First-principles data

crystal & symmetry & case & expt. & theory & remark & theoretical VBM–CBM gap [eV] \\
\hline
NaSbTe2 & No. 38 & ordered P1 structure with 50% unlike-atom pairs & NaSbTe2 (alloy, Fm-3m): band gap = 0.47 eV & HSE06 & - & 0.9 \\
CuAgAl2S3Te & No. 1 & ordered P1 structure with 50% unlike-atom pairs & - & LDA & - & 0.7 \\
AgSbF4 & P4/mmm & - & - & r2SCAN & - & 2.1 \\
HgCoS2 & No. 194 & - & - & PBEsol+DMFT & - & 0.0 \\
ZnWO4 & No. 13 & (010) biaxial strain, ε∥ = +2%, ε⊥ = 0 & - & GAM & - & 3.0 \\
BaLaSn2O6 & No. 123 & - & - & r2SCAN & - & 0.0 \\
CoRuCu10 & No. 8 & ordered variant in Imm2 & - & HSE06 & - & 0.0 \\
thiogallate-type CdAl2Se4 & - & (001) biaxial strain, ε = +1.6% & unstrained CdAl2Se4 (I-4): band gap = 3.08 eV (13 K, optical energy gap) & HSE06@PBE & - & 2.9 \\
Ti8AgPdZn2 & No. 139 & +1% strain along [001], no Poisson relaxation & - & HSE06 & - & 0.0 \\
ordered Al0.5Ga0.5P0.5Sb0.5 & No. 6 & - & - & PBE0 & - & 1.3 \\
KTaO2 & P63/mmc & - & - & r2SCAN0 & - & 3.0 \\
ZnMn2TiO6 & No. 146 & - & - & HSE06 & - & 2.6 \\
Sn9C7 & P3m1 & - & - & LDA & - & 0.0 \\
Fe6Si & R-3m & at 2.5 GPa & - & r2SCAN & - & 0.0 \\
ScRuZn5 & No. 123 & - & - & rMS-RPBEl & - & 0.0 \\
NbWPtCu & Pmm2 & - & - & HSE06 & - & 0.0 \\
GaSbO4 & No. 12 & [010]–[001] shear strain: +2.25% & - & GW (G0W0@r2SCAN) & - & 3.7 \\
Al3In3P2N3Sb & Pmm2 & - & - & HSEsol & - & 0.0 \\
CsPbGeO3F & No. 187 & - & - & HSE06 & - & 4.3 \\
ZrTaMo2S8 & No. 25 & (010) biaxial strain, ε = +1% & - & r2SCAN+rVV10 & - & 0.0 \\
alpha-BaCu2Se2 & - & - & optical gap = 1.8 eV (roughly, at room temperature, by optical transmission and diffuse reflectance, on a polycrystal) & evGW@r2SCAN & - & 1.3 \\
Mg3RuPd2InGe2 & No. 38 & - & - & rev-vdW-DF2 & - & 0.0 \\
L12 CrPd3 & No. 221 & (001) biaxial strain, ε = +1.6% & - & r2SCAN+rVV10 & - & 0.0 \\
ZrPd2Ga & No. 194 & - & - & HSE06 & - & 0.0 \\
FeSbP & No. 31 & - & - & mTASK & doubtful: so small a gap may close between the k-points & 0.1 \\
FeZnPb2O6 & No. 146 & - & - & vdW-DF-cx & - & 0.0 \\
AgF & - & 2D sheet, strained -2% along both in-plane axes & - & LAK & - & 0.4 \\
AsF3 & No. 40 & - & - & HSEsol & - & 6.8 \\
SrPtPb & No. 198 & - & - & BEEF-vdW & - & 0.0 \\
SnHgZnTe3 & No. 107 & at p = 1 GPa & - & HSE06 & - & 0.0 \\
BaMgAsF & No. 129 & - & - & HSEsol & - & 2.2 \\
V5Mo4 & No. 164 & - & - & PBEsol & - & 0.0 \\